Within r²SCAN, SnGeSiO6 in P312 (-4.5% biaxial strain in the (0001) plane, other dimensions held) is found to have a mean distance to the nearest neighbour of 1.776 Å, a shortest distance from Sn to its first shell of neighbours of 2.017 Å and a longest distance from Sn to its first shell of neighbours of 2.017 Å. Within r2SCAN+SOC, SrBiS2Cl in C2/m is found to have a theoretical band gap of 1.76 eV. NbFePt2 in P4/mmm was studied in GGA-PBEsol, where its volume equals 14.3 Å³/atom. palladium selenite in P21/m ((001)-plane biaxial strain: -2.4%, cell clamped out of plane) was studied in rVV10 (remark: doubtful: it relaxed to a cell whose proportions differ from the given one's by over 8%), where its lowest optical phonon at the zone centre (negative if imaginary) equals 99.33 cm⁻¹. Within B1WC, Rb2AgInF6 in Fm-3m is found to have a theoretical smallest direct gap of 3.347 eV. SrLaSi2 in Pmc21 was studied in r2SCAN+SOC, where its volume equals 26.5 Å³/atom. Within PBEsol+D3, LaAgOSe in P4/nmm (+2% strain applied along the [001] axis) is found to have a lowest optical phonon at the zone centre (negative if imaginary) of 57.57 cm⁻¹. Within r2SCAN+D4, BaGa2Te4 in Cccm is found to have a theoretical band gap of 0.88 eV. Within DFT-LDA, Ba2AuAs in Fm-3m is found to have a volume of 29.2 Å³/atom. Within AK13, KRb2Sc3Te6 in Cm (remark: doubtful) is found to have a mean electron effective mass of 1.11 m_e. Mg2In2S2Se3 in P-3m1 was studied in PET-OMat-S+D3(BJ) (machine-learned potential), where its elastic constant C44 equals 9.14 GPa and its Poisson's ratio (Hill average) equals 0.311. RhPdZnAl in P4mm (in the unit cell of RhPdZnGa) was studied in r²SCAN, where its density of states within about 0.2 eV of the Fermi level equals 0.284 states/eV per atom, its mean Fermi velocity equals 6.354 10⁵ m/s, its Drude plasma energy (mean over directions) equals 5.441 eV, its Drude plasma energy (in the basal plane) equals 5.823 eV, its Drude plasma energy (along c) equals 4.582 eV and its resistivity times mean free path, ρλ (mean over directions) equals 14.04 10⁻¹⁶ Ω m². CaYPt4In2 in P-6m2 was studied in N12, where its density of states within about 0.2 eV of the Fermi level equals 0.446 states/eV per atom. LaZrCo2Sn2 in P-3m1 (in the unit cell of LaZrCo2Ge2) was studied in r²SCAN, where its theoretical band gap equals 0.00 eV. hafnium disilicide in P6422 was studied in optB88-vdW, where its density of states within about 0.2 eV of the Fermi level equals 0.362 states/eV per atom. Al7P2As5 in R3m was studied in GFN1-xTB (tight binding), where its volume equals 21.5 Å³/atom. Zn5SSe4 in R3m ((11-20)-plane biaxial strain: -2.4%) was studied in GGA-PBEsol, where its energy relative to the unstrained cell equals 9.905 meV/atom and its mean in-plane stress, positive in tension equals -3.072 GPa. D022 titanium trialuminide was studied in r²SCAN, where its bulk modulus equals 116 GPa. As measured, it has a bulk modulus of 97 GPa (ultrasonic pulse echo). Within r2SCAN+D3(BJ)+SOC, W5Ag in Cmmm is found to have a volume of 16.0 Å³/atom. Within HSE12s, Pd2CuGa in P4/mmm is found to have a density of states within about 0.2 eV of the Fermi level of 0.139 states/eV per atom. ZrTa2 in Fd-3m was studied in SCAN, where its formation energy equals 0.04 eV/atom. Within r²SCAN, YGa in Cmcm is found to have a density of states within about 0.2 eV of the Fermi level of 0.740 states/eV per atom. Within r2SCAN+D3(BJ)-ATM, Li4OI2 in I4/mmm is found to have a lowest optical phonon at the zone centre (negative if imaginary) of 65.55 cm⁻¹, a mean electronic relative permittivity of 3.773, a long-wavelength refractive index (mean over directions) of 1.942 and a birefringence (extraordinary less ordinary index) of -0.017. AlB4N4P in R3m (+2.4% [11-20]/[1-100] shear strain) was studied in HSE (remark: doubtful), where its theoretical band gap equals 0.27 eV.